ScPd₅As (space group No. 123) was studied in HSE, where its ΔHf equals -0.92 eV/atom.
TiAg₂Al (space group No. 225) was studied in HSE (remark: without LO-TO splitting), where its highest Γ-point phonon frequency equals 231 cm-1.
CdGaSbSe (space group No. 160) was studied in HSE, where its calculated electronic band gap equals 0.91 eV.
Within MS2, YbAsO₄ (space group No. 141) (-1.5% uniaxial strain along [001]) (remark: 4f levels left out) is found to have a calculated min. direct gap of 4.483 eV.
Within GGA-PBEsol, NbIr₂Co (space group No. 38) is found to have a DOS near EF (about ±0.2 eV) of 0.594 states/eV per atom, a G_Hill of 170.6 GPa, an isotropic Young's modulus in the Voigt–Reuss–Hill (VRH) scheme of 433.5 GPa, a ν (Hill average) of 0.270, an isotropic aggregate VP of 5.790 km s⁻¹ and a transverse sound velocity vt of the polycrystalline aggregate of 3.248 km s⁻¹.
Within HSE, YScZr₆Cu₄ (space group No. 38) is found to have a DOS near EF (about ±0.4 eV) of 0.724 states/eV per atom.
CaLaAuCu (space group No. 216) was studied in GGA-PBEsol, where its DOS near EF (about ±0.2 eV) equals 0.689 states/eV per atom, its Fermi-surface average of vF equals 4.619 10⁵ m/s, its G_Hill equals 24.50 GPa, its isotropic Young's modulus in the Voigt–Reuss–Hill (VRH) scheme equals 65.00 GPa, its elastic constant C11 equals 91.12 GPa and its elastic constant C12 equals 48.21 GPa.
W (space group No. 139) was studied in GGA-PBEsol (remark: doubtful: the cell is unstable against strain in DFT), where its elastic constant C11 equals 503.9 GPa, its elastic constant C12 equals 200.4 GPa, its elastic constant C13 equals 235.4 GPa, its elastic constant C33 equals 404.9 GPa and its elastic constant C44 equals 33.10 GPa.
BiO₂ (space group No. 141) was studied in PET-OMat-S (machine-learned potential), where its G_Hill equals 21.11 GPa, its isotropic Young's modulus in the Voigt–Reuss–Hill (VRH) scheme equals 59.52 GPa, its relative total energy (C2/c phase taken as zero) equals 41.94 meV per atom and its ν (Hill average) equals 0.409.
Within r²SCAN, FeCoSi (space group No. 62) (at 2.5 GPa) (remark: doubtful) is found to have an average volume per atom of 10.9 Å³/atom.
Within HSE, MgZn₂O₃ (space group No. 164) (+1.6% biaxial strain in the (0001) plane, other dimensions held) is found to have a calculated min. direct gap of 3.159 eV, an E_strain of 6.215 meV per atom and a mean in-plane stress σ∥ (positive = tensile) of 6.572 GPa. Experiment gives MgZn2O3 (alloy, P63mc) a band gap of 3.99 eV (film, optical transmission).
D022 TiAl₃ was studied in RPA@r²SCAN, where its ΔHf equals -0.40 eV/atom. Measurements on it find a formation enthalpy of -148 kJ/mol, or -0.383 eV per atom (at 298 K, by direct reaction calorimetry).
Within r²SCAN+D3(BJ), C₄H₄Cl₂HgN₂ (space group No. 15) is found to have an average electron effective mass of 2.78 mₑ.
Fe2PtNi9 (space group P4/mmm) was studied in SCAN+rVV10, where its net magnetic moment μ equals 1.08 μB per atom.
Mg₃La₃Pt₂Ag (space group No. 189) was studied in OFR2, where its DOS near EF (about ±0.2 eV) equals 0.766 states/eV per atom.
Ag₈Ni (space group No. 139) was studied in PET-OMat-S (machine-learned potential), where its G_Hill equals 24.36 GPa, its isotropic Young's modulus in the Voigt–Reuss–Hill (VRH) scheme equals 67.39 GPa, its elastic constant C11 equals 137.2 GPa, its elastic constant C12 equals 63.01 GPa, its elastic constant C13 equals 88.82 GPa and its elastic constant C33 equals 111.4 GPa.
Within mBEEF, MgTiCl6 (space group P3) is found to have an average electron effective mass of 4.28 mₑ.
Sc₃Y₂Ga₂N₇ (space group No. 160) was studied in r²SCAN, where its average electron effective mass equals 0.40 mₑ.
Pd4Tl3 (space group R-3) was studied in BEEF-vdW, where its ΔHf equals -0.14 eV/atom.
Rb₂MgCdF₆ (space group No. 225) (+1% biaxial strain in the (001) plane) was studied in GGA-PBEsol (remark: doubtful: two programs disagree under PBEsol), where its hole eff. mass (directional harmonic avg.) equals 7.032 mₑ.
ordered In₀.₅Ga₀.₅P (space group No. 156) was studied in r²SCAN, where its average electron effective mass equals 0.12 mₑ. Measurements on In0.5Ga0.5P (alloy, F-43m) find an electron mass of 0.092 m_e (film, optically detected cyclotron resonance).
Within HSE, SnGe₅SeTe₅ (space group No. 8) is found to have a calculated min. direct gap of 0.853 eV.
Within GGA-PBEsol, Re₄Fe₂CoNi₃ (space group No. 99) is found to have a net magnetic moment μ of 0.57 μB per atom.
Within vdW-DF-cx, Tl₂BaCd₂Se₄ (space group No. 12) is found to have an average electron effective mass of 0.24 mₑ.